orthorhombic La$_2$InGa$_3$Al$_4$ (space group Amm2), -0.8% strain applied along the [001] axis | r²SCAN | lattice parameter a 6.210 angstrom | lattice parameter b 6.175 angstrom | c-axis lattice parameter 11.09 angstrom | density ρ 5.544 g/cm³ | mean NN distance 2.735 angstrom | shortest In–neighbor distance in the first coordination shell 2.670 angstrom
orthorhombic BaPbLu$_4$O$_8$ (space group Amm2), +1.5% biaxial strain parallel to (001) | r²SCAN | lattice parameter a 11.39 angstrom | lattice parameter b 3.395 angstrom | c-axis lattice parameter 10.86 angstrom | density ρ 9.273 g/cm³ | mean NN distance 2.264 angstrom | shortest Pb–neighbor distance in the first coordination shell 2.393 angstrom
orthorhombic SnSe (space group Pnma) | r2SCAN+rVV10 | lattice parameter a 11.58 angstrom | lattice parameter b 4.126 angstrom | c-axis lattice parameter 4.572 angstrom | density ρ 6.010 g/cm³ | mean NN distance 2.753 angstrom; vs experiment: a = 11.48, b = 4.15, c = 4.43 Å (orthorhombic Pnma layered, ceramic, 300 K, Pnma setting, XRD, on the paper's own axes), density = 6.18 g/cm³ (theoretical (fully dense) density)
monoclinic GaAl$_4$BP$_6$ (space group Cm) | r²SCAN | lattice parameter a 19.61 angstrom | lattice parameter b 3.742 angstrom | c-axis lattice parameter 6.193 angstrom | density ρ 2.735 g/cm³ | mean NN distance 2.239 angstrom | angle β between the conventional lattice vectors a and c 90.10 deg
trigonal GaPbIO$_6$ (space group P312), -0.5% biaxial strain parallel to (0001) | r²SCAN | lattice parameter a 5.128 angstrom | c-axis lattice parameter 5.464 angstrom | density ρ 6.670 g/cm³ | mean NN distance 1.972 angstrom | shortest Ga–neighbor distance in the first coordination shell 1.979 angstrom | maximum first-shell Ga–neighbour separation r$_{max}$ 1.979 angstrom
InGaPSb (space group Pmm2) | r²SCAN | lattice parameter a 4.223 angstrom | lattice parameter b 4.248 angstrom | c-axis lattice parameter 12.09 angstrom | density ρ 5.164 g/cm³ | mean NN distance 2.568 angstrom
orthorhombic BaSi$_2$ (space group Pnma), +0.5% strain applied along the [001] axis | r²SCAN | lattice parameter a 9.030 angstrom | lattice parameter b 6.746 angstrom | c-axis lattice parameter 11.66 angstrom | density ρ 3.620 g/cm³ | mean NN distance 2.734 angstrom | shortest Si–neighbor distance in the first coordination shell 2.386 angstrom; vs experiment: BaSi2 (Pnma): a = 8.92, b = 6.75, c = 11.57 Å (diffraction, on the paper's own axes); unstrained BaSi2 (orthorhombic BaSi2 type, Pnma): density = 3.68 g/cm³
rhombohedral Ti$_2$SnN (space group R-3m) | r²SCAN | lattice parameter a 3.170 angstrom | c-axis lattice parameter 20.24 angstrom | density ρ 6.464 g/cm³ | mean NN distance 2.317 angstrom
hexagonal RuNi$_2$Cu (space group P-6m2), -0.5% biaxial strain parallel to (11-20) | r²SCAN | lattice parameter a 2.568 angstrom | c-axis lattice parameter 8.068 angstrom | density ρ 10.12 g/cm³ | mean NN distance 2.500 angstrom | shortest Ru–neighbor distance in the first coordination shell 2.514 angstrom | maximum first-shell Ru–neighbour separation r$_{max}$ 2.586 angstrom
orthorhombic RbKAuSb (space group Ama2) | r²SCAN | lattice parameter a 6.781 angstrom | lattice parameter b 7.883 angstrom | c-axis lattice parameter 10.79 angstrom | density ρ 5.106 g/cm³ | mean NN distance 3.117 angstrom | mean bond length at the Rb site for 15-fold coordination 3.974 angstrom
NiAs-type IrSn, pressurized to 6 GPa | r²SCAN | lattice parameter a 3.940 angstrom | c-axis lattice parameter 5.592 angstrom | density ρ 13.74 g/cm³ | mean NN distance 2.670 angstrom | shortest Sn–neighbor distance in the first coordination shell 2.670 angstrom | maximum first-shell Sn–neighbour separation r$_{max}$ 2.670 angstrom; vs experiment: IrSn (NiAs type (B8), P63/mmc) at ambient pressure: a = 3.99, c = 5.57 Å
delafossite AgInO$_2$ | r²SCAN | lattice parameter a 3.290 angstrom | c-axis lattice parameter 18.96 angstrom | density ρ 7.139 g/cm³ | mean NN distance 2.107 angstrom | mean bond length at the In site for 6-fold coordination 2.184 angstrom; vs experiment: a = 3.276, c = 18.875 Å (3-layer polytype, powder X-ray diffraction)
wurtzite BN | r²SCAN | lattice parameter a 2.547 angstrom | c-axis lattice parameter 4.212 angstrom | density ρ 3.485 g/cm³ | mean NN distance 1.562 angstrom | shortest N–neighbor distance in the first coordination shell 1.562 angstrom | maximum first-shell N–neighbour separation r$_{max}$ 1.578 angstrom; vs experiment: a = 2.55, c = 4.213 Å (w-BN, 298 K, X-ray structural analysis), density = 3.48 g/cm³ (wurtzite, 300 K)
tetragonal LaLuCu$_2$O$_2$Te$_2$ (space group P4mm) | r²SCAN | lattice parameter a 4.044 angstrom | c-axis lattice parameter 9.409 angstrom | density ρ 7.859 g/cm³ | mean NN distance 2.459 angstrom
ScAlN2 (space group Pmc21), -0.75% uniaxial strain along [010] | GGA-PBEsol | lattice parameter a 3.395 angstrom | density ρ 3.535 g/cm³ | mean NN distance 1.934 angstrom | shortest Al–neighbor distance in the first coordination shell 1.869 angstrom | maximum first-shell Al–neighbour separation r$_{max}$ 1.960 angstrom
TaNb3Mo4 (space group Pmmm), +0.8% uniaxial strain along [010] | r²SCAN | lattice parameter a 3.214 angstrom | lattice parameter b 4.587 angstrom | c-axis lattice parameter 9.063 angstrom | density ρ 10.48 g/cm³ | mean NN distance 2.775 angstrom | shortest Mo–neighbor distance in the first coordination shell 2.772 angstrom